DFT results

At the DFT-r2SCAN level, LiBiGe3Te5 (#8) shows a density of 6.17 g cm⁻³, an energy relative to competing phases of 61 meV per atom and an atomization energy per atom of 2.92 eV atom⁻¹.

At the r²SCAN+rVV10, harmonic level, ScWOs (#63) shows a r2SCAN frequency of the lowest optical mode at Γ (negative values denote imaginary frequencies) of 77 1/cm, a r2SCAN frequency of the highest-lying Γ phonon before the LO-TO correction of 258 1/cm, a r2SCAN minimum phonon frequency ω_min over cell-doubling modes (< 0 if imaginary) of 43 1/cm, a max. imag. phonon freq. (r2SCAN, listed as negative, 0 if none) of 0 1/cm, an ω_max (r2SCAN) of 258 1/cm and an average phonon frequency ⟨ω⟩ calculated with r2SCAN of 164 1/cm.

According to DFT-r2SCAN, Ti3GaC (#63) has a mean atomic volume of 14.1 Å^3/atom.

At the DFT-r2SCAN level, Hf4GaC2(130) surface (#63) (remark: on (130), O next to Hf, H to C) shows a r2SCAN energy of H2O fragments coadsorbed on neighboring sites of -2.79 eV.

According to DFT-PBEsol, Ni5GeP (#123) has a mean atomic volume of 11.2 Å^3/atom.

According to DFT-r2SCAN, ZrSn (#225) has a mean atomic volume of 24.9 Å^3/atom.

According to HSEsol, Ag2Al2TeSe3 (C2) has a theoretical E_g of 2.11 eV.

At the DFT-r2SCAN level, Ca4OF6 (#137) shows a density of 3.05 g cm⁻³, an energy relative to competing phases of 26 meV per atom and an atomization energy per atom of 5.53 eV atom⁻¹.

At the GW (G0W0 from r²SCAN) level, TiTaSbO6 (#33) (start: r²SCAN) shows a theoretical E_g of 3.82 eV.

At the DFT-r2SCAN level, Co3Ru4 (#166) shows a G of 78 GPa and a Young's modulus E of 210 GPa.

According to DFT-HSE06, Ba15CaCu8O24 (#5) (remark: the magnetic order is undecided) has a net magnetic moment μ of 0.00 μB per atom.

At the DFT-r2SCAN level, a neutral O vacancy in SmRhO3 (Pnma) (O-rich) shows a formation enthalpy of 3.82 eV.

At the DFT-r2SCAN level, a neutral V_{Ta} center in HfTa2W3N3 (#59) shows a ΔM_tot per vacancy of 0.00 μB.

According to DFT-HSE06, scheelite-type barium tungsten oxide (#88) has a theoretical minimum direct band gap of 6.36 eV and a theoretical fundamental gap including spin–orbit effects of 6.27 eV.

At the DFT-r2SCAN level, Ti3SnO8(010) surface (#3) shows a specific surface energy of 1.33 J m⁻².

According to DFT-r2SCAN, Li2NiSi (P63/mmc) has a G of 21 GPa and a Young's modulus E of 56 GPa.

According to DFT-r2SCAN, a neutral V_{Se} center in Sb2AsSe2 (#12) (under selenium-rich conditions) has a formation enthalpy of 1.34 eV.

At the DFT-r2SCAN level, TiW3(110) surface (#71) shows a specific surface energy of 3.42 J m⁻².

According to r²SCAN+rVV10, Sr4CoNbO8 (#65) has a G of 85 GPa and a Young's modulus E of 213 GPa.

At the r²SCAN+rVV10 level, Gd2Os(201) surface (#62) shows a specific surface energy of 1.20 J m⁻².

According to DFT-r2SCAN, TaAlGe(113) surface (#43) has a specific surface energy of 1.97 J m⁻².

According to DFT-r2SCAN, Nb5Te4 (#87) has a mean atomic volume of 22.2 Å^3/atom. As measured, it has a volume of 21.63 Å³/atom (diffraction).

At the DFT-r2SCAN level, the (010) face of lithium copper vanadate (LiCuVO4) (#74) shows a r2SCAN molecular adsorption energy of H2 of -0.12 eV.

According to DFT-r2SCAN, SrAlSiN3(100) surface (#9) (remark: may be polar) has a specific surface energy of 1.88 J m⁻².